{"formula": "monoclinic ordered Al0.5Ga0.5N", "sg": "Cm", "xc": "WC", "volume [Å^3/atom]": 11.0}
{"formula": "hexagonal Cs6YSc2As3Se3", "sg": "P-62m", "xc": "PET-OMAD-S (machine-learned potential)", "remark": "doubtful: the cell and its end members may not have kept one structure", "ΔH_mix relative to Cs2YAsSe (P-6m2) and Cs2ScAsSe (P-6m2) [meV per atom]": -1.147}
{"formula": "TaMo3S8", "sg": "P-6m2", "xc": "r²SCAN+D3(BJ)", "density of electronic states g(E) within roughly 0.4 eV on either side of the Fermi level [states/eV per atom]": 0.177}
{"formula": "orthorhombic ordered Sn0.1Si0.4Ge0.5", "sg": "Imm2", "xc": "DFT (LDA)", "remark": "doubtful: it includes the strain energy of another functional's geometry", "formation energy [eV per atom]": 0.05}
{"formula": "orthorhombic ordered Cs0.5KRb0.5NO8Br", "sg": "C222", "xc": "DFT-PBE", "remark": "doubtful: the cell and its end members may not have kept one structure", "ΔH_mix relative to CsKNO8Br (I-4m2) and KRbNO8Br (I-4m2) [meV per atom]": -0.037}
{"formula": "wurtzite GaP", "sg": "P63mc", "case": "(10-10) surface, 9.9 Å film", "xc": "DFT (LDA)", "electron affinity (EA) [eV]": 4.10, "observed": "GaP (F-43m): electron affinity 4 eV (300 K)"}
{"formula": "Hf4ZrNbN6", "sg": "P3m1", "case": "neutral Hf vacancy (site 4 of 4), 36-atom cell", "xc": "DFT-r2SCAN", "average outward displacement of the defect's nearest neighbors [Å]": 0.116, "largest atomic shift in the host crystal [Å]": 0.240}
{"formula": "TiSnAs2Te2", "sg": "Imm2", "case": "(100) surface, 7.3 Å film", "xc": "DFT-PBE", "average nearest-neighbor distance ⟨dNN⟩ [Å]": 2.673, "extent of the slab's atomic coordinates along the surface normal [Å]": 7.024, "closest atom–atom distance [Å]": 2.439}
{"formula": "monoclinic ordered Zr0.5Hf0.5Si (010) surface", "sg": "P21/m", "case": "3.8-Å-thick slab", "xc": "DFT-r2SCAN", "density of electronic states g(E) within roughly 0.2 eV on either side of the Fermi level [states/eV per atom]": 0.490}
{"formula": "Sb2SeTe2", "case": "neutral antisite tellurium on the selenium sublattice in a sheet, 35-atom host supercell, chemical potentials taken from the elemental phases", "xc": "DFT-PBEsol", "defect formation enthalpy ΔHf [eV]": 0.21}
{"formula": "β-GaSe", "sg": "P63/mmc", "case": "sheet, 1 layer", "xc": "PBEsol+D3", "electron affinity (EA) [eV]": 3.62, "observed": "GaSe (phase not stated): electron affinity 3.35 eV"}
{"formula": "In2Sb6Se6TeS5", "case": "sheet", "xc": "LAK", "remark": "doubtful: it includes the strain energy of another functional's geometry", "formation energy [eV per atom]": -0.26}
{"formula": "tetragonal WGeSi (110) surface", "sg": "I4mm", "case": "11.6-Å-thick slab", "xc": "DFT-PBE", "average nearest-neighbor distance ⟨dNN⟩ [Å]": 2.567, "extent of the slab's atomic coordinates along the surface normal [Å]": 9.717, "closest atom–atom distance [Å]": 2.496}
{"formula": "orthorhombic Si2CGe (100) surface", "sg": "Pmn21", "case": "9.9-Å-thick slab", "xc": "PET-MAD-S 1.6 (machine-learned potential)", "E_surf [J/m^2]": 0.60}
{"formula": "V2CP MAX phase", "case": "substitutional chromium on the vanadium site, 25% Cr substitution", "xc": "DFT-PBE", "density of electronic states g(E) within roughly 0.4 eV on either side of the Fermi level [states/eV per atom]": 0.654}
{"formula": "monoclinic LiBiCl4", "sg": "C2/m", "xc": "DFT (LDA)", "calculated VBM–CBM gap [eV]": 2.58}
{"formula": "tetragonal ordered K0.5Li0.5BiAlTaO6", "sg": "I4mm", "xc": "DFT-PBEsol", "calculated VBM–CBM gap [eV]": 1.83}
{"formula": "orthorhombic CsCNS", "sg": "Pnma", "case": "substitutional antimony on the sulfur site, 25% Sb substitution", "xc": "PBE+D3(BJ)", "net μ_spin per cell [Bohr magnetons]": 1, "max. atomic spin moment ms [Bohr magnetons]": 0.306}
{"formula": "CsAuBr3 perovskite", "sg": "I4/mmm", "xc": "DFT-PBE", "remark": "doubtful", "average Br nearest-neighbor distance [Å]": 2.506}
{"formula": "orthorhombic ordered TiNCl0.75Br0.25", "sg": "Fmm2", "xc": "PET-OMat-S+D3(BJ) (machine-learned potential)", "remark": "without LO-TO splitting", "highest-frequency Γ mode without LO–TO splitting [cm-1]": 780}
{"formula": "ZnSiN2", "sg": "R3m", "xc": "r²SCAN+rVV10", "volume [Å^3/atom]": 10.4}
{"formula": "Zr2In3Al3", "sg": "P-4m2", "xc": "DFT (LDA)", "density of electronic states g(E) within roughly 0.4 eV on either side of the Fermi level [states/eV per atom]": 0.482}
{"formula": "zinc-blende cadmium selenide", "xc": "bond-order (force field)", "volume [Å^3/atom]": 27.6, "observed": "CdSe (P63mc): volume 28.05 Å³/atom (diffraction)"}
{"formula": "rorisite (CaFCl)", "xc": "PET-MAD-S 1.6 (machine-learned potential)", "bulk modulus B0 [GPa]": 51}